Computed values

Ba2AuN (space group R3m); optB88-vdW; hole effective mass (harmonic mean over directions): 1.128 mₑ
K2YCoO4 (space group Pm); DFT (PBEsol); average volume per atom: 14.6 Å^3/atom
ZnCdAt4 (space group I-4), 1:1 superlattice; LAK (remark: doubtful: it includes the strain energy of another functional's geometry); ΔEf: -0.86 eV atom⁻¹
ZnN6 (space group P21/c); rVV10; lowest ω_opt(Γ) (< 0 if imaginary): 31.25 cm⁻¹
Mg3ZnO4 (space group C2/m); DFT (PBEsol); lowest ω_opt(Γ) (< 0 if imaginary): 150.5 cm⁻¹; direction-averaged lattice contribution to the thermal conductivity at 300 K: 13.04 W/mK; average lattice thermal conductivity of the isotopically pure crystal at 300 K: 13.52 W/mK
Fe3GaGe2 (space group Cmmm); r2SCAN meta-GGA; net magnetization: 1.01 Bohr magnetons per atom
Sc3Pd2Ni (space group P4/mmm); r2SCAN+rVV10; average volume per atom: 16.9 Å^3/atom
SiSn (space group Imm2); PBEsol on HSE06 bands + spin-orbit coupling; mean transverse electron mobility (⊥ to the loading axis, 300 K): 2751 cm²/(V s); hole mobility μh at 300 K (averaged over directions): 3066 cm²/(V s); 300 K mobility of holes in the loading direction: 5969 cm²/(V s); average hole mobility perpendicular to the stress at 300 K: 1614 cm²/(V s)
Ag2GaBSeS3 (space group P1); r2SCAN meta-GGA; ΔEf: -0.46 eV atom⁻¹
stannite copper zinc germanium selenide, -2.4% uniaxial deformation along [100]; PBEsol0; calculated min. direct gap: 1.536 eV; strain-induced change in total energy: 2.011 meV atom⁻¹; uniaxial normal stress (compression negative): -1.223 GPa [measured: unstrained Cu2ZnGeSe4 (I-4): band gap = 1.38 eV (powder, diffuse reflectance)]
LiAuAs2 (space group C2/m); TASK; calculated min. direct gap: 1.708 eV
IrRhCdAl (space group F-43m); PET-OMat-S (machine-learned potential) (remark: without LO-TO splitting); top zone-centre optical mode: 243 cm⁻¹
Au5Ag (space group P-62m); DFT (PBEsol); phonon resistivity ρph perpendicular to c at T = 300 K: 3.249 uOhm cm; phonon-limited resistivity along the c axis at 300 K: 3.416 uOhm cm; EPC constant λ: 0.199; electron mean free path λ (300 K): 28.39 nm
LaAg3Al2 (space group P6/mmm); r2SCAN+SOC; calculated VBM–CBM gap: 0.00 eV
LaCoSi (space group I41md), at the lattice parameters of LaPdSi; HSE06 hybrid DFT; calculated VBM–CBM gap: 0.00 eV
CaEu3Sn8 (space group P-3m1); HISS (remark: doubtful: it relaxed to a cell whose proportions differ from the given one's by over 8%); density of states within about 0.4 eV of the Fermi energy: 0.091 states/eV per atom; degree of spin polarisation around EF: 22.30 %; maximum spin magnetic moment on a single atom: 7.008 μ_B; E_mix (ref. CaSn2 and EuSn2, both P-3m1): -0.654 meV atom⁻¹
Ag7Al (space group Fm-3m); GFN1-xTB (tight binding); lowest ω_opt(Γ) (< 0 if imaginary): 53.49 cm⁻¹
PrInSe2 (space group Amm2); SevenNet-0 (machine-learned potential); ΔEf: -1.20 eV atom⁻¹
CsCuClBr (space group Cmcm); r2SCAN meta-GGA; lattice constant a: 4.272 Å; b: 15.39 Å; cell length c: 7.406 Å; volumetric mass density: 4.254 g/cm³; mean nearest-neighbour (NN) spacing: 2.663 Å; mean separation ⟨d⟩ between bromine and its 2 closest neighbors: 2.466 Å
Rb2In2SiGe3O12 (space group P1); DFT (PBEsol); me*: 0.34 mₑ
La2PtPdP2 (space group P-6m2); SOGGA; ΔEf: -1.36 eV atom⁻¹
AlB4N3P2 (space group Cm); HSE06 hybrid DFT; density of states within about 0.2 eV of the Fermi energy: 0.087 states/eV per atom
Cd2Sc3InO8 (space group R-3m), -3.6% (0001) biaxial strain, out-of-plane dimension fixed; HSE06 hybrid DFT; calculated min. direct gap: 4.402 eV
Al2GaB2P5 (space group Cm), +3% uniaxial strain along [010]; PBEsol+D3; calculated min. direct gap: 0.616 eV
CdCl3 (space group C2); DFT (PBEsol); mean clamped-ion dielectric constant: 2.999; mean long-wavelength refractive index: 1.732
MgSn3O4 (space group Pmm2); rVV10; average volume per atom: 18.5 Å^3/atom
Cs5F4Cl (space group C2/m), +1.12% shear strain between [100] and [010]; DFT (PBEsol) (remark: without LO-TO splitting); top zone-centre optical mode: 196 cm⁻¹
BeAg2GeS4 (space group I-42m); PET-OMAD-S (machine-learned potential) (remark: without LO-TO splitting); top zone-centre optical mode: 550 cm⁻¹
Na2ZnO2 (space group I4/mmm); r2SCAN meta-GGA; calculated VBM–CBM gap: 2.16 eV
ScBiO4 (space group C2/c); DFT (PBEsol); lowest ω_opt(Γ) (< 0 if imaginary): 77.91 cm⁻¹
GaSb4P2As3 (space group Imm2); vdW-DF-cx; density of states within about 0.2 eV of the Fermi energy: 0.327 states/eV per atom
MgZn7S7Se (space group P3m1), at the lattice parameters of CdZn7S7Se; GW (G₀W₀@PBE); calculated min. direct gap: 3.022 eV